Computed values

formula  space group  system  method  remark  result  experiment
Ag₂MgSnTe₄  I4̄2m  -  HSE06 with spin-orbit coupling where it matters, averaged at 300 K, over all directions  -  average hole effective mass (HSE06) 0.52 m_e  -
Cs₄SCl₂  I4₁/amd  -  r2SCAN  -  electronic part of the relative permittivity at the r²SCAN level 2.77  -
wurtzite-derived BeSiN₂  -  -  HSE06+D3  -  calculated smallest valence-to-conduction band separation at the same k-point 6.65 eV; ρ 3.34 g/cm3; energy relative to competing phases -154 meV atom⁻¹  density = 3.24 g/cm³ (298 K, X-ray)
LiInS₂  R3̄m  -  r2SCAN+rVV10  -  magnetic moment per atom 0.00 μ_B/atom  -
CdInPS  R3m  Cd on In's site  the study of a defect (r2SCAN+rVV10, against HSE06's band edges)  -  mid-gap defect formation energy in the most favourable chemical-potential limit 0.63 eV  -
SrMg₃₁Ge₁₆  I4̄3m  -  B3LYP  -  average volume per atom 22.5 Å³ per atom  -
La₆SbI₈  R3̄  (0001) slab  r2SCAN+rVV10  -  surface energy γ 0.10 J/m2  -
Ba₂₄PoTe₁₅O₇₂  P3m1  -  r2SCAN  -  E_f -2.16 eV per atom  -
Pb₈Te  I4/mmm  -  r2SCAN  -  calculated band gap 0.00 eV  -
Ce₃Te₄  I4̄3d  -  r2SCAN  the magnetic order is undecided  site magnetic moment (max.) 1.23 Bohr magnetons; magnetisation μ0M 0.20 T; magnitude of the spin polarisation P at the Fermi energy 98 %; energetic preference for ferromagnetism over the lowest-lying alternative ordering 14 meV per magnetic atom  ordered moment = 0.66 μB (for Ce, 1.5 K, neutron powder diffraction)
perovskite CaZrS₃  -  (121) slab  r2SCAN  -  surface energy γ 0.67 J/m2  -
Pd4Se  P-421c  -  r2SCAN  -  ρ 10.60 g/cm3; energy relative to competing phases -8 meV atom⁻¹; cohesive energy of the solid 3.96 eV per atom; D(EF) 0.45 per eV per atom  density = 10.74 g/cm³ (pycnometry)
Ca₃Al₂P₄  C2/c  -  HSE06  -  calculated smallest valence-to-conduction band separation at the same k-point 1.93 eV  -
Sr₂₃Ni₂₄VO₇₂  P1  -  r2SCAN+U  the magnetic order is undecided  site magnetic moment (max.) 0.91 Bohr magnetons; magnetisation μ0M 0.02 T  -
La₄AgTe₃  P2/c  (111) slab  r2SCAN+rVV10  -  electron work function 2.88 eV  -
Th₂Cu₂Tl  Cmmm  -  RPA on RPBE's orbitals, for r2SCAN's lowest face  -  surface energy γ (RPA) 1.27 J/m2  -
Mn₂RhTe₆  P2₁/c  -  r2SCAN  -  ρ 6.99 g/cm3; energy relative to competing phases 59 meV atom⁻¹; cohesive energy of the solid 3.21 eV per atom; D(EF) 0.44 per eV per atom  -
Ca2PdGa3  Cm  (20-1) surface  r2SCAN  -  surface energy γ 0.70 J/m2  -
HfGeO₄  I4₁/amd  -  an optimally tuned hybrid (PBE-based, with a spin-orbit correction)  -  calculated lowest direct band gap minus fundamental band gap from the optimally tuned hybrid 0.00 eV  -
Lu8Y7AlO16(O2)8  Cm  -  HSE06  -  calculated band gap 5.40 eV  -
HoPt₃  Pm3̄m  -  r2SCAN  4f moments left out  magnetic moment per atom 0.00 μ_B/atom  -
Hf4BN3  R-3m  -  r2SCAN+rVV10  -  average volume per atom 12.1 Å³ per atom  -
V6SiC4  P63/mmc  -  r2SCAN  -  ρ 5.61 g/cm3; energy relative to competing phases 82 meV atom⁻¹; cohesive energy of the solid 6.32 eV per atom; D(EF) 0.68 per eV per atom  -
HfTi₅C₅  C2/m  Sb in dilute solid solution  r2SCAN  -  ΔH_sol(Sb) 3.75 eV; Sb solution enthalpy at saturation 4.61 eV; misfit volume of Sb 4.6 Å³  -